DFT results

The (0001) surface of Ca6Sn2O (space group P-3m1) (11.3 Å film) was studied in HISS (remark: doubtful: it includes the strain energy of another functional's geometry), where its surface energy γ equals 0.82 J/m².
the (010) PuOsB4 surface (space group No. 65) (t_film = 9.4 Å) was studied in DFT (r2SCAN) (remark: not the ground state), where its WF equals 2.98 eV.
N substituting for S (site 3 of 3) in Ta2WS5Se (space group Cm) (1 in 20) was studied in HSE06+D3(BJ), where its substitution energy equals 1.85 eV.
Nb3FeCu (space group No. 69) was studied in GAM, where its theoretical E_gap equals 0.00 eV.
Within PBEsol+D3(BJ), the (010) Cu2CdGeSSe3 surface (space group No. 8) (t_film = 16.0 Å) is found to have an electron affinity of 4.80 eV.
Neutral Te on the In site (TeIn) (6-fold site) in a sheet of BiIn3Te6 (40-atom supercell, referenced to the pure elements) was studied in DFT-PBEsol, where its defect formation energy equals 1.24 eV.
N substituting for O (6-fold site) in Rb2LaNb2O7Cl (space group P4/mmm) (7.14% N) was studied in r2SCAN-L (remark: doubtful: differences from other cells or methods may come from unequal k-meshes, smearings or other settings), where its largest on-site spin moment equals 0.570 Bohr magnetons.
Within hybrid DFT (HSE06), Mg9AlPd4Cu2 (space group No. 1) (dopants on mutually distant sites) (remark: doubtful: it includes the strain energy of another functional's geometry) is found to have an E_int of the pair (< 0 for attraction) of 0.116 eV.
Ti6VMoC6N2 (space group No. 6) was studied in hybrid DFT (HSE06), where its theoretical E_gap equals 0.00 eV.
Experiment gives bulk YInO3 (P63cm) a band gap of 3.8 eV (powder, diffuse reflectance edge). the (001) orthorhombic YInO3 surface (t_film = 8.2 Å) was studied in HISS, where its theoretical E_gap equals 4.18 eV.
Within DFT (r2SCAN), a neutral missing N atom (VN) (next to 6 Ti) in Zr2Ti2CrN5 (space group No. 160) (40-atom supercell) is found to have an electronic density of states near the Fermi level (within about 0.4 eV) of 0.353 states/eV per atom, a spin polarization near the Fermi level of -5.94 %, a total spin magnetic moment of the cell of 9.027 Bohr magnetons and a largest on-site spin moment of 2.425 Bohr magnetons.
Within DFT (r2SCAN), a La-for-Ti substitution (LaTi) in L12 TiPt3 (space group No. 221) (on 1 of 8 sublattice sites) (remark: doubtful) is found to have a substitution energy of 0.57 eV.
Within DFT-PBEsol, a Zr-for-Hf substitution (ZrHf) (14-fold site) in Hf4O (space group No. 221) (on 1 of 32 sublattice sites) is found to have a substitution energy of -0.12 eV.
The (11-20) surface of SrCuGe (space group P-6m2) (12.5 Å film) was studied in TM, where its WF equals 3.48 eV.
the (010) La4BBrCl4 surface (space group No. 12) (t_film = 8.2 Å) was studied in hybrid DFT (HSE06), where its electronic density of states near the Fermi level (within about 0.2 eV) equals 0.455 states/eV per atom.
A Pb-for-Ga substitution (PbGa) (next to 8 Ga and 4 Nb) in TiNbGa6 (space group No. 123) (on 1 of 24 sublattice sites) was studied in DFT-PBEsol, where its substitution energy equals 2.28 eV.
Within HSE06+D3(BJ), a Cd-for-In substitution (CdIn) in InGaSeTe (space group No. 186) (on 1 of 8 sublattice sites) is found to have a theoretical widest band gap in the vicinity of the Fermi level of 0.790 eV and a theoretical HOMO-LUMO gap of 0.000 eV.
the (110) MgTiAuAg surface (space group No. 216) (t_film = 11.4 Å) was studied in r2SCAN+rVV10, where its surface energy γ equals 1.53 J/m².
A neutral missing Ba atom (VBa) in Ba2CaCr2O6 (space group No. 139) (44-atom supercell) was studied in SOGGA, where its total spin magnetic moment of the cell equals 22 Bohr magnetons and its largest on-site spin moment equals 2.596 Bohr magnetons.
Within LDA (VWN), Fe2P-type Pt2Ge is found to have a theoretical E_gap of 0.00 eV.
Within DFT (r2SCAN), a neutral missing Sb atom (VSb) (next to 1 Al and 3 Ga) in Ga4Al2P3Sb3 (space group No. 6) (24-atom supercell) (remark: doubtful) is found to have a total spin magnetic moment of the cell of 0.481 Bohr magnetons and a largest on-site spin moment of 0.063 Bohr magnetons.
Within DFT (r2SCAN), Cu3Sc2InO6 (space group No. 12) is found to have an enthalpy of formation of -2.16 eV per atom.
Within DFT (r2SCAN), the (010) MoCoNi2Si5 surface (space group No. 44) (t_film = 3.8 Å) is found to have a surface energy γ of 1.75 J/m².
Within DFT-PBEsol, a neutral Se-on-Sn antisite (site 1 of 3) in Sn5TeSe5 (space group P-1) (33-atom cell) is found to have an electronic density of states near the Fermi level (within about 0.4 eV) of 0.405 states/eV per atom.